Calculated properties

When monoclinic Nb₆CN₅ [P2/m] is calculated with PBEsol, the energy of formation is -1.12 eV per atom.

When CsCl-type CoFe is calculated with rSCAN, the energy of formation is -0.22 eV per atom.

When orthorhombic Ge₂BiGa₃S₈ [C222] is calculated with PBE, the energy of formation is -0.26 eV per atom.

We ran PBEsol on PtCuGa6 [P-6m2] and found that its energy of formation is -0.12 eV per atom.

When B2 MgAg is calculated with LAK, the energy of formation is -0.10 eV per atom. Experimentally, MgAg (Pm-3m) has a formation enthalpy of -36.9 kJ/mol (273 K, tin solution calorimetry).

When orthorhombic ordered GeS₀.₅Se₀.₅ [Pmn2₁] is calculated with LDA, the energy of formation is -0.38 eV per atom.

We ran PET-MAD-S 1.6 (machine-learned potential) on orthorhombic Sn₂CGe [Pmn2₁] and found that its energy of formation is 0.53 eV per atom.

When rhombohedral Zn₂AsBr [R3m] is calculated with MACE-MPA-0 (machine-learned potential), the energy of formation is -0.41 eV per atom.

When trigonal TiSSe [P3m1] is calculated with PBE+D3(BJ), the energy of formation is -1.26 eV per atom.

When hexagonal InCuSn₂ [P-6m2] is calculated with TPSS (remark: doubtful: it includes the strain energy of another functional's geometry), the energy of formation is 0.06 eV per atom.

When orthorhombic ordered PtGe₀.₅Si₀.₅ [Pmm2] is calculated with PBEsol (remark: doubtful: it includes the strain energy of another functional's geometry), the energy of formation is -0.38 eV per atom.

We ran TPSS on orthorhombic Nb₃V₃SnGe [Pmm2] (remark: doubtful: it includes the strain energy of another functional's geometry) and found that its energy of formation is -0.18 eV per atom.

We ran r2SCAN+D4 on LuTe2 [P4/nmm] (remark: doubtful: it includes the strain energy of another functional's geometry) and found that its energy of formation is -1.18 eV per atom.

When tetragonal RbWAs₂F [P4/mmm] is calculated with PBE, the energy of formation is -0.44 eV per atom.

We ran PBEsol on monoclinic As₃SbSe₃Te₃ [Cm] and found that its energy of formation is -0.08 eV per atom.

We ran PBEsol on hexagonal TiPdGe [P-62m] and found that its energy of formation is -0.75 eV per atom.